We ran PBE+D3(BJ) on Hf2ZrVTe8 (P-3m1) and found that its computed band gap is 0.00 eV.

We ran WC on Mn6RuPd (P-6m2) (-0.75% biaxial strain in the (0001) plane) and found that its computed band gap is 0.00 eV.

When CuHfTiP3 (Pmm2) is calculated with DFT-LDA, the computed band gap is 0.00 eV.

When a 2D sheet of H3OBr is calculated with HSE, the computed band gap is 6.35 eV.

We ran AM05 on lead zirconate titanate 50/50 (P4mm) and found that its computed band gap is 1.73 eV.

When TiAl (P2/m) is calculated with rev-vdW-DF2, the computed band gap is 0.00 eV. Measurements on TiAl (P4/mmm) find a band gap of 0 eV (metallic, no gap).

When lanthanum vanadium trioxide (Pm-3m) is calculated with WC (remark: not the ground state), the computed band gap is 0.00 eV. Measurements on LaVO3 (Pnma) find an optical gap of 1.0 eV (indirect absorption edge, approximate).

We ran GGA-PBEsol on a 2D sheet of germanium(II) selenide and found that its computed band gap is 0.85 eV.